DFT-r2SCAN predicts that CaBi2O5 in P2_1/c, monoclinic has a volume of 18 Å³ per atom.
r²SCAN+rVV10 predicts that PbY2Br2 in R-3m, rhombohedral has a volume of 31 Å³ per atom.
r²SCAN+rVV10 gives potassium tetrabromoaluminate (KAlBr4) in Pnna, orthorhombic a volume of 32 Å³ per atom.
DFT-r2SCAN predicts that In3GaSn4 in P4/mmm has a volume of 26 Å³ per atom.
As measured, C16H16N2O2 (P-1) has a volume of 9.55 Å³/atom (293 K, diffraction). r²SCAN+rVV10 gives C16H16N2O2 in P-1, triclinic a volume of 9 Å³ per atom.
DFT-r2SCAN predicts that Ca2Au9Zn3 in C222, orthorhombic has a volume of 19 Å³ per atom.
r²SCAN+rVV10 gives Ag2AuAsTe4 in P2/m a volume of 25 Å³ per atom.
r²SCAN+rVV10 gives RbK2Na2As4 in C2/m, monoclinic a volume of 30 Å³ per atom.
r²SCAN+rVV10 predicts that TlBiO2 in C2/c, monoclinic has a volume of 20 Å³ per atom.
DFT-r2SCAN predicts that Ca2Rh4ZnSb3 in P-4m2 has a volume of 20 Å³ per atom.
r²SCAN+U gives LaMoF6 in C2/m a volume of 14 Å³ per atom.
DFT-r2SCAN predicts that Cu3GaGe in Pmmn has a volume of 14 Å³ per atom.